Calculated properties

Within r2SCAN meta-GGA, ScF3 [Pm-3m] is found to have a bulk modulus of 99 GPa. Experiment gives it a bulk modulus of 61 GPa (290 K, neutron powder diffraction). Within r2SCAN meta-GGA, Pd$_{21}$Mn$_{11}$ [P4/mmm] is found to have a bulk modulus of 152 GPa. Ti$_2$ZrGe [P4$_2$/n] was studied in r2SCAN meta-GGA, where its bulk modulus equals 119 GPa. Within r2SCAN meta-GGA, GaNiZr [P$\bar{6}$2m] is found to have a bulk modulus of 154 GPa. KNaZn3O4 [Cm] was studied in r2SCAN meta-GGA, where its bulk modulus equals 88 GPa. Within r2SCAN+rVV10, cubic K$_3$Sb is found to have a bulk modulus of 16 GPa. Within r2SCAN meta-GGA, CdNa$_4$P$_2$ [R$\bar{3}$m] is found to have a bulk modulus of 26 GPa. Within r2SCAN+rVV10, InBiTe [P3m1] is found to have a bulk modulus of 25 GPa. Within r2SCAN+U, Ni$_2$MgF$_6$ [P$\bar{3}$1m] is found to have a bulk modulus of 109 GPa. Within r2SCAN meta-GGA, ZnSeO4 [I-4] is found to have a bulk modulus of 18 GPa. Within r2SCAN meta-GGA, Ba$_2$P$_2$Se$_6$ [P2$_1$/c] is found to have a bulk modulus of 25 GPa. Within r2SCAN meta-GGA, CaGe2O5 [P-1] is found to have a bulk modulus of 135 GPa. V4Mo3Al [R3m] was studied in r2SCAN meta-GGA, where its bulk modulus equals 195 GPa. Within r2SCAN meta-GGA, Ga$_2$Cd$_3$Te$_6$ [C2] is found to have a bulk modulus of 32 GPa. Within r2SCAN+rVV10, Ti$_3$PbO$_7$ [P2$_1$/m] is found to have a bulk modulus of 155 GPa. Sc$_2$Ba$_2$O$_5$ [Ima2] was studied in r2SCAN+rVV10, where its bulk modulus equals 111 GPa. CaPo [Fm-3m] was studied in r2SCAN meta-GGA, where its bulk modulus equals 35 GPa. ye'elimite (Ca4Al6O12(SO4)) [I-43m] was studied in r2SCAN meta-GGA, where its bulk modulus equals 94 GPa. Within r2SCAN meta-GGA, Co$_4$Fe [I4/m] is found to have a bulk modulus of 204 GPa. Within r2SCAN+rVV10, ScAs$_3$Te$_6$ [P2$_1$/m] is found to have a bulk modulus of 32 GPa. Within r2SCAN+rVV10, AgCdAlTe3 [Cm] is found to have a bulk modulus of 47 GPa. AlFeMn [P4/nmm] was studied in r2SCAN meta-GGA, where its bulk modulus equals 108 GPa. high-temperature clinoenstatite (MgSiO$_3$) was studied in r2SCAN+rVV10, where its bulk modulus equals 125 GPa. As measured, it has a bulk modulus of 106.9 GPa (high-pressure clinoenstatite, 300 K, isothermal, uncertainty 26 GPa). Within r2SCAN meta-GGA, V$_5$C$_2$ [C2/c] is found to have a bulk modulus of 264 GPa. Within r2SCAN meta-GGA, HfCuSi2 [P4/nmm] is found to have a bulk modulus of 143 GPa. Within r2SCAN+U, KV3O7 [C2/m] is found to have a bulk modulus of 71 GPa. Fe$_2$YGe$_2$ [I4/mmm] was studied in r2SCAN meta-GGA, where its bulk modulus equals 113 GPa. Within r2SCAN meta-GGA, Ir$_7$Co$_3$ [C2/m] is found to have a bulk modulus of 304 GPa. PaO$_2$ [Fm$\bar{3}$m] was studied in r2SCAN meta-GGA, where its bulk modulus equals 220 GPa. Zn2Mn3O8 [P63mc] was studied in r2SCAN+U, where its bulk modulus equals 169 GPa. Within r2SCAN meta-GGA, Sc4P3Te [P63/mmc] is found to have a bulk modulus of 93 GPa. Ta$_5$Ba$_2$O$_9$ [P4/mmm] was studied in r2SCAN meta-GGA, where its bulk modulus equals 208 GPa.